DFT results

PtIn2 (Fm-3m)
functional: DFT-PBE
heat of formation: -0.47 eV/atom

S1 Se1 Zr1 (C2), constrained to the SnSSe lattice
functional: DFT-r2SCAN
calculated VBM–CBM gap: 0.44 eV
measured: unstrained S1 Se1 Zr1 (alloy, P-3m1): band gap 1.32 eV (optical absorption)

wurtzite InP (P63mc), +1.5% uniaxial strain along [0001]
functional: revPBE
cell volume per atom: 27.7 A^3/atom
measured: unstrained InP (F-43m): volume 25.27 Å³/atom (diffraction)

Co2 Mo2 Si3 Ti1 (Cmcm)
functional: r2SCAN+rVV10
cell volume per atom: 12.9 A^3/atom

Ge3SnO8 (Immm)
functional: GLLB-SC
electron effective mass m*: 0.26 mₑ

akimotoite (magnesium metasilicate)
functional: PW91
remark: without LO-TO splitting
highest Γ-point phonon frequency: 766 cm-1
measured: highest zone-centre phonon 802 cm⁻¹ (powder, 293 K, Raman spectroscopy)

HgZn4Se4Te (Imm2), -2.4% biaxial strain in the (001) plane
functional: PBEsol+D3
cell volume per atom: 24.1 A^3/atom

LuTi5 (P6/mmm)
functional: DFT-r2SCAN
remark: doubtful: it includes the strain energy of another functional's geometry
heat of formation: 0.29 eV/atom

OsRu3As8 (C2/m)
functional: DFT-PBEsol
compression modulus: 172 GPa

F6 Hg1 Pt1 (R3̄m), constrained to the PbPtF₆ lattice
functional: DFT-PBEsol
mean NN distance: 2.034 Å
mean distance d_avg of the 12 nearest atoms from the Hg site: 2.713 Å

Cu2 Ga1 In1 O4 (P3̄m1), pressure: 12 GPa
functional: DFT-HSE06
calculated VBM–CBM gap: 2.11 eV

CsBr (Fm-3m), on the lattice of CsCl
functional: LAK
calculated VBM–CBM gap: 5.10 eV
measured: unstrained CsBr (Pm-3m): band gap 7.3 eV

Hg1 S4 Si1 Zn1 (I4̄)
functional: PW91
cell volume per atom: 23.4 A^3/atom

chalcopyrite magnesium silicon arsenide
functional: SevenNet-0 (machine-learned potential)
elastic stiffness coefficient c44: 23.45 GPa
ν_VRH: 0.349
longitudinal sound velocity vl (polycrystalline): 4.937 km/s
polycrystalline shear wave velocity: 2.380 km/s
Debye temperature (elastic): 275.6 K

Al1 Ir1 Ru1 Ti1 (P4mm)
functional: DFT-PBE
compression modulus: 218 GPa

ZrN (zirconium nitride) (P6₃/mmc)
functional: DFT-PBEsol
remark: without LO-TO splitting
highest Γ-point phonon frequency: 643 cm-1

HfTi2VO8 (P2/m)
functional: DFT-PBEsol
heat of formation: -3.04 eV/atom

Ga3 In1 S1 Se3 (P3m1), -1% biaxial strain parallel to (0001)
functional: PBE+D3(BJ)
a-axis lattice constant: 3.750 Å
c-axis length: 16.09 Å
crystallographic density Dx: 5.025 g/cm³
mean NN distance: 2.480 Å
min. In–1NN distance: 2.603 Å
first-shell In bond distance (max.): 2.615 Å

Ge1 O6 Si2 (C222)
functional: rev-vdW-DF2
calculated VBM–CBM gap: 4.53 eV

2H-zinc sulfide, shear strain of +1.2% between the [112̄0] and [11̄00] directions
functional: DFT (LDA)
calculated VBM–CBM gap: 1.79 eV
measured: unstrained ZnS (2H, P63mc): band gap 3.91 eV (2 K, gap at Gamma)

cubic double perovskite Sr₂CdWO₆ (Fm3̄m), pressure: 2 GPa
functional: DFT-r2SCAN
calculated VBM–CBM gap: 3.27 eV

Sc2In3AlN6 (P2/m)
functional: DFT-PBE
remark: doubtful
directionally averaged hole effective mass (harmonic mean): 0.665 mₑ

Al6 Cu1 Ni1 (P6̄m2)
functional: DFT-PBE
electronic density of states near the Fermi level (within about 0.2 eV): 0.495 states/eV per atom

γ-GeTe (Pnma)
functional: DFT (LDA)
ν_VRH: 0.164
measured: GeTe (R3m): Poisson's ratio 0.27 (resonant ultrasound spectroscopy at room temperature)

Cd1 Na1 O2 (P4/mmm)
functional: DFT-PBEsol
cell volume per atom: 12.1 A^3/atom

C1 Ge1 Hf1 Si1 (P3m1)
functional: PET-OMAD-S (machine-learned potential)
remark: without LO-TO splitting
highest Γ-point phonon frequency: 639 cm-1

C3 Hf1 N3 Ti5 (Cm), +1.2% biaxial strain parallel to (100)
functional: DFT-r2SCAN
electronic density of states near the Fermi level (within about 0.4 eV): 0.304 states/eV per atom
E_strained − E_unstrained: 5.424 meV atom⁻¹
average of the two in-plane principal stresses (tension taken as positive): 7.054 GPa

Na2MoO4 (Fd-3m), +1% uniaxial strain along [001], other dimensions held
functional: PET-OMat-S (machine-learned potential)
E_strained − E_unstrained: 0.369 meV atom⁻¹
uniaxial stress (tension positive): 0.837 GPa

CdBe3S2Te2 (Cmm2)
functional: DFT-r2SCAN
heat of formation: -0.64 eV/atom

C1 Ge1 Sn1 Ti1 (Pmm2), -1% biaxial strain parallel to (001)
functional: DFT-PBE
a-axis lattice constant: 3.424 Å
unit-cell parameter b: 3.453 Å
c-axis length: 6.589 Å
crystallographic density Dx: 5.355 g/cm³
mean NN distance: 2.220 Å
min. C–1NN distance: 2.018 Å

Al1 In1 N8 Sc6 (P2/m), +1% axial strain in the [010] direction
functional: DFT-PBE
a-axis lattice constant: 5.515 Å
unit-cell parameter b: 3.222 Å
c-axis length: 10.46 Å
crystallographic density Dx: 4.755 g/cm³
mean NN distance: 2.207 Å
min. In–1NN distance: 2.261 Å

Nb2NiCo3 (P63/mmc)
functional: PET-OMat-S (machine-learned potential)
compression modulus: 195 GPa